First-principles data

formula & symmetry & case & method & remark & result & experiment \\
\hline
H3SBr & R3m, #160 & uniaxial strain ε = -3% along [1-100] & rVV10 & doubtful: it relaxed to a cell whose proportions differ from the given one's by over 8% & energy relative to the unstrained cell 0.933 meV/atom; uniaxial stress, positive in tension -0.628 GPa & - \\
MoPtO4 & I4_1md, #109 & - & PBEsol & without LO-TO splitting & highest zone-center phonon frequency 700 cm⁻¹ & - \\
Ba2CoGa & R3m, #160 & uniaxial strain ε = +1% along [11-20] & r2SCAN+rVV10 & doubtful & mean Fermi velocity 1.961 10⁵ m/s & - \\
V2TaNbC4 & Pmmm & - & r2SCAN & - & density of states within about 0.2 eV of the Fermi level 0.496 states/eV per atom & - \\
CuSnSb2 & Cmmm, #65 & - & HSE06 & - & volume 24.1 Å³ per atom & - \\
Sr3ZnN & Pm-3m, #221 & - & HSE06 & - & density of states within about 0.2 eV of the Fermi level 0.579 states/eV per atom & - \\
GaAl2P2Sb & I-4m2, #119 & ε_biax = +3% in the (001) plane, all other strains zero & HSE06 & - & calculated band gap 1.75 eV & - \\
CdZn4SeTe4 & Imm2, #44 & - & r2SCAN & - & lowest optical phonon at the zone centre (negative if imaginary) 41.52 cm⁻¹; mean electronic relative permittivity 7.583; long-wavelength refractive index (mean over directions) 2.754 & - \\
Ba5In & P4/mmm, #123 & - & r2SCAN & without LO-TO splitting & highest zone-center phonon frequency 84 cm⁻¹ & - \\
Al4As3Bi & Amm2, #38 & in the Ga4As3Bi lattice & r2SCAN & without LO-TO splitting & highest zone-center phonon frequency 374 cm⁻¹ & - \\
Fr2MnCl6 & Fm-3m, #225 & - & r2SCAN & - & lattice constant a 10.47 Å; density 4.134 g/cm³; mean distance to the nearest neighbour 2.605 Å; mean distance from Cl to its nearest neighbour 2.288 Å & - \\
Pd5AgSi & P4/mmm, #123 & - & PBEsol & - & formation energy -0.35 eV per atom & - \\
Te & P3121 & at 1 GPa & PBEsol & - & volume 31.2 Å³ per atom & Te (P3121) at ambient pressure: volume 33.99 Å³/atom (diffraction) \\
Al3NPAs & Imm2, #44 & at p = 2.5 GPa & SCAN & - & calculated band gap 0.85 eV & - \\
TiSe2Br2 & C2/m, #12 & in the ZrSe2Br2 lattice & rVV10 & - & lowest optical phonon at the zone centre (negative if imaginary) 48.96 cm⁻¹ & - \\
AgInBr2I2 & P1 & - & r2SCAN & - & static dielectric constant 5.8 & - \\